DFT results

Compound & Symmetry & Case & experiment & Theory & Remark & Result \\
\hline
SrLiP & #194 & - & - & r²SCAN & - & mass density 3.13 g/cm³; energy relative to competing phases -69 meV/atom; energy of cohesion 3.41 eV per atom \\
LaThTaO6 & P-62c & - & - & r²SCAN & - & cell volume per atom 14.6 A^3/atom \\
Sc5N4S & #166 & - & - & GGA-PBEsol & - & phonon-limited resistivity along the most conductive direction at 300 K 19.75 micro-ohm cm; maximum-to-minimum directional resistivity ratio 2.78; electron-phonon resistivity at 77 K in the Ziman approximation 1.00 micro-ohm cm; phonon-limited temperature coefficient of resistivity α (300 K) 0.49 % per K; Drude relaxation time at 300 K 16.1 fs; ħω_p (PBEsol) 3.47 eV \\
Ti3Sb & Pm-3n & - & volume = 17.76 Å³/atom (diffraction) & r²SCAN & - & cell volume per atom 17.9 A^3/atom \\
BiBaI & #139 & - & - & r2SCAN+rVV10 & - & computed band gap Eg 0.00 eV \\
ThLa3 & #221 & - & - & r²SCAN & - & ΔEf 0.06 eV per atom \\
ordered LiCd0.5Zn0.5 & #216 & - & - & r2SCAN+rVV10, from the optical spectrum & - & free-carrier plasma energy 7.81 eV \\
La2O8I2 & #7 & - & - & r2SCAN+rVV10 & without LO-TO splitting & highest Γ-point phonon frequency 811 cm⁻¹ \\
ScLi3C4 & #71 & - & - & r²SCAN & - & ΔEf 0.06 eV per atom \\
Pb2BaRa & #38 & - & - & r²SCAN & - & total magnetic moment per atom 0.00 Bohr magnetons per atom \\
Bi2RuZr3Hf3 & #189 & - & - & r²SCAN & - & ΔEf -0.42 eV per atom \\
V3Pt & P4/mmm & no spin & - & r²SCAN & - & mass density 10.55 g/cm³; energy of cohesion 5.25 eV per atom; density of states at the Fermi level 1.116 per eV per atom \\
InAuMg & #216 & wavelength: 633, thickness: 10 & - & PBEsol, from the optical spectrum & - & free-carrier plasma energy 7.54 eV \\
CaSi2H4I2 & #12 & - & - & r2SCAN, averaged at 300 K & - & average effective mass of holes 0.54 m₀ \\
CaSb2S4 & R-3m & - & - & r²SCAN & - & electron effective mass in the lightest direction 0.23 m₀; largest principal value of the conduction-band effective mass tensor 18.54 m₀; electron density-of-states effective mass 0.63 m₀; splitting between the lowest and next conduction bands at the conduction band minimum 0.36 eV; minimum interband spacing to the next-higher band over near-edge electron states 0.26 eV; lowest hole effective mass in any crystal direction 0.81 m₀ \\
indium titanate & #5 & - & - & optB86b-vdW & - & total magnetic moment per atom 0.00 Bohr magnetons per atom \\